Computed values

Q: What does PBE+D2 give for orthorhombic HNaO?
A: The calculated energy band gap is 2.82 eV.

Task: estimate the CHGNet 0.3.0 (machine-learned potential) result for Ir3Ru4 (P3m1, #156) (under uniaxial strain of +0.75% in the [11-20] direction).
Answer: strain energy 0.424 meV atom⁻¹ and tension-positive uniaxial stress 1.297 GPa

When unstrained CuNaSe (P4/nmm) is measured, the volume is 19.11 Å³/atom (diffraction).
Q: What does LDA give for CuNaSe (P4/nmm, #129) (under uniaxial strain of -1% in the [110] direction)?
A: The average volume per atom is 17.7 Å^3/atom.

As measured, unstrained BeNaSb (P63/mmc) has a volume of 23.10 Å³/atom (diffraction).
Task: estimate the PBEsol+D3 result for BeNaSb (P6_3/mmc, #194) (-2.4% (0001) biaxial strain).
Answer: average volume per atom 21.1 Å^3/atom

Task: estimate the PBEsol+D3 result for ordered In0.5Ga0.5S0.125Se0.875 (P3m1, #156).
Answer: reciprocal of the direction-averaged inverse hole effective mass 0.397 mₑ

Task: estimate the LDA result for C8Si5Zr3 (P3m1, #156) (under uniaxial strain of -1% in the [0001] direction).
Answer: reciprocal of the direction-averaged inverse hole effective mass 0.346 mₑ

Task: estimate the revPBE result for CoCuAl (I4mm).
Answer: average band velocity magnitude at EF 3.745 10⁵ m/s

Q: What does LDA give for rock-salt ScS (Fm-3m) (-1% biaxial strain in the (001) plane)?
A: The DOS near EF (about ±0.2 eV) is 0.530 states/eV per atom and the average band velocity magnitude at EF is 7.187 10⁵ m/s.

Task: estimate the WC result for Pb3SiGe4 (P3m1).
Answer: DOS near EF (about ±0.2 eV) 0.342 states/eV per atom

Task: estimate the LDA result for zinc-blende AlP (under uniaxial strain of -4.5% in the [110] direction).
Answer: frequency of the lowest Γ-point optical mode (negative values denote imaginary frequencies) 449.1 1/cm

Q: What does r²SCAN+rVV10 give for MoPt2Se8Ta (P-6m2, #187) (under uniaxial strain of -0.8% in the [1-100] direction)?
A: The DOS near EF (about ±0.4 eV) is 0.509 states/eV per atom, the strain energy is 0.537 meV atom⁻¹ and the tension-positive uniaxial stress is -0.924 GPa.

Task: estimate the PBEsol result for As6Ga5In (P3m1, #156).
Answer: average volume per atom 23.9 Å^3/atom

Task: estimate the SevenNet-l3i5 (machine-learned potential) result for CrFeNi2 (Pmmm, #47) (-1.6% (001) biaxial strain).
Answer: average volume per atom 10.9 Å^3/atom

Q: What does PET-OMat-S (machine-learned potential) give for CoCuInNi (F-43m, #216) (remark: without LO-TO splitting)?
A: The highest-frequency Γ mode without LO–TO splitting is 214 1/cm.

Task: estimate the MACE-MPA-0 (machine-learned potential) result for GeSiV (Fdd2, #43).
Answer: frequency of the lowest Γ-point optical mode (negative values denote imaginary frequencies) 125.1 1/cm

In experiments on unstrained TiO2 (P42/mnm), the volume is 10.41 Å³/atom (diffraction).
Task: estimate the PBEsol result for TiO2 (Fd-3m) (-2.4% biaxial strain in the (001) plane).
Answer: average volume per atom 23.9 Å^3/atom

Task: estimate the PBE+U result for RbBaFeO3 (Cmce).
Answer: highest spin magnetic moment among all atomic sites 4.100 μ_B

Q: What does HSE06 give for BiKO6Sn2 (Amm2, #38)?
A: The calculated lowest direct bandgap is 3.371 eV.

Measurements on O4PSc (I41/amd) find a volume of 10.43 Å³/atom (diffraction).
Q: What does MACE-MPA-0 (machine-learned potential) give for zircon-type O4PSc?
A: The average volume per atom is 10.9 Å^3/atom.

Task: estimate the r²SCAN result for O8SiSn2W (R3m, #160).
Answer: average volume per atom 26.5 Å^3/atom

Q: What does MACE-MPA-0 (machine-learned potential) give for Co2Fe3Ni7 (Amm2, #38) (under uniaxial strain of +1% in the [001] direction)?
A: The average volume per atom is 11.2 Å^3/atom.

In experiments on Si (Fd-3m), the band gap is 1.12 eV (cubic, 298 K).
Q: What does GW (G₀W₀@PBE) give for diamond cubic Si (Fd-3m)?
A: The calculated energy band gap is 1.15 eV.

Q: What does PBE+U give for Au4EuNi2 (C2/c, #15)?
A: The average volume per atom is 18.1 Å^3/atom.

Measurements on NNb (phase not stated) find a density of 8.4 g/cm³ (298 K).
Q: What does PBEsol give for zinc-blende NNb (F-43m, #216)?
A: The ρ is 6.756 g/cm3, the average nearest-neighbor distance is 2.044 Å, the lattice parameter a is 4.719 Å and the ⟨dNN⟩ (Nb site, 4-fold coordination) is 2.044 Å.

In the lab, unstrained Co2Nb (Fd-3m) shows a volume of 12.95 Å³/atom (diffraction).
Q: What does PET-OMat-S (machine-learned potential) give for cubic Laves phase Co2Nb (+1.5% (001) biaxial strain)?
A: The average volume per atom is 12.9 Å^3/atom.

Measurements on unstrained F2Mg (P42/mnm) find a = 4.621, c = 3.053 Å. Measurements on unstrained F2Mg (sellaite, P42/mnm) find a density of 3.18 g/cm³.
Task: estimate the PBEsol result for sellaite (F2Mg) (-1.2% (001) biaxial strain).
Answer: lattice parameter a 4.583 Å, c 3.087 Å, ρ 3.191 g/cm3, average nearest-neighbor distance 1.968 Å, minimum distance from Mg to its nearest neighbors 1.968 Å and maximum distance from Mg to its first-shell neighbors 2.001 Å

Q: What does PBEsol give for CdZn2O3 (Imm2)?
A: The maximum distance from Zn to its first-shell neighbors is 1.984 Å.

Q: What does PBEsol give for ordered CdSe0.25S0.25Te0.5 (Pm, #6) (+2.4% (001) biaxial strain)?
A: The strain energy is 6.387 meV atom⁻¹ and the average in-plane stress (tensile positive) is 1.525 GPa.

Q: What does PBE give for a two-dimensional structure of MoSeTe (uniaxial Δa/a0 = -3%, with a the shortest lattice vector)?
A: The calculated energy band gap is 1.30 eV.

Task: estimate the PBEsol result for ordered Ba0.75Sr0.25Te (Pm-3m, #221) (under uniaxial strain of +2% in the [110] direction) (remark: without LO-TO splitting).
Answer: highest-frequency Γ mode without LO–TO splitting 112 1/cm

Task: estimate the LDA result for AlCNbTi (P-3m1, #164) (under uniaxial strain of -1.2% in the [1-100] direction).
Answer: average volume per atom 13.6 Å^3/atom

Q: What does PBE+D3(BJ) give for ordered GaTe0.5Se0.25S0.25 (P3m1, #156) (remark: doubtful: the gap is so narrow that the bands may be inverted)?
A: The reciprocal of the direction-averaged inverse hole effective mass is 0.254 mₑ.